First-principles data

[LDA] rock-salt SrTe (space group Fm-3m): bulk modulus = 39 GPa [lab value: bulk modulus 40 GPa (powder, high-pressure X-ray diffraction)]
[vdW-DF-cx, Reuss's bound, as under hydrostatic pressure] brucite magnesium dihydroxide (space group P-3m1): bulk modulus = 46 GPa [lab value: bulk modulus 39.6 GPa (brucite)]
[HSEsol] cerium orthophosphate (space group P2_1/c): bulk modulus = 124 GPa [lab value: bulk modulus 121 GPa (polycrystal)]
[PBE0] YNi2B2C (space group I4/mmm): bulk modulus = 195 GPa [lab value: bulk modulus 180 GPa (body-centred tetragonal borocarbide, single crystal, resonant ultrasound spectroscopy)]
[r²SCAN+U] Fe2SiO4 (space group Pnma): bulk modulus = 138 GPa [lab value: bulk modulus 137.6 GPa (fayalite (olivine), single crystal, adiabatic, Brillouin spectroscopy)]
[PBE0] siderite (ferrous carbonate): bulk modulus = 119 GPa [lab value: bulk modulus 117 GPa]
[vdW-DF-cx] halite (table salt): bulk modulus = 24 GPa [lab value: bulk modulus 23.8 GPa (halite, static compression)]
[SCAN] sphalerite-type cadmium(II) selenide: bulk modulus = 53 GPa [lab value: CdSe (P63mc): bulk modulus 53 GPa]
[vdW-DF3-opt2] scheelite hafnium germanate: bulk modulus = 229 GPa [lab value: bulk modulus 242 GPa]
[LDA, Reuss's bound, as under hydrostatic pressure] szomolnokite (FeSO4·H2O) (space group C2/c): bulk modulus = 57 GPa [lab value: bulk modulus 45 GPa (high-pressure diffraction)]
[vdW-DF3-opt2] lead hafnium oxide (space group Pbam): bulk modulus = 137 GPa [lab value: bulk modulus 142 GPa (orthorhombic perovskite)]
[r²SCAN+rVV10] zinc-blende boron monophosphide (space group F-43m): bulk modulus = 171 GPa [lab value: bulk modulus 173 GPa]